First-principles data

GaBP2 (space group P3m1), -1% uniaxial strain along [1-100]
functional: MS-PBEl
calculated smallest direct gap: 1.454 eV

BeCdO2 (space group I-42d), uniaxially strained by +1% along [100]
functional: SCAN+rVV10
calculated smallest direct gap: 1.936 eV

SiGe (space group I2_12_12_1)
functional: revTPSS
calculated smallest direct gap: 0.645 eV

CaMgBiCl (space group R-3m)
functional: HSE06+D3
calculated smallest direct gap: 2.044 eV

CsKNa2Se2 (space group P4mm), with the lattice vectors of CsKNa2S2
functional: HSE06
calculated smallest direct gap: 3.308 eV

BaSrCdP2 (space group Cmc2_1), with the lattice vectors of BaSrZnP2
functional: HSE06
calculated smallest direct gap: 1.649 eV

Mo3WO12 (space group Cm), at 6 GPa
functional: TASK
calculated smallest direct gap: 1.723 eV

AgAlSe2 (space group P3m1), uniaxially strained by +0.5% along [1-100]
functional: HSE06
calculated smallest direct gap: 2.007 eV
E_strain: -0.115 meV atom⁻¹
σ (uniaxial, tension positive): 0.366 GPa
expt.: unstrained AgAlSe2 (I-42d): band gap = 2.55 eV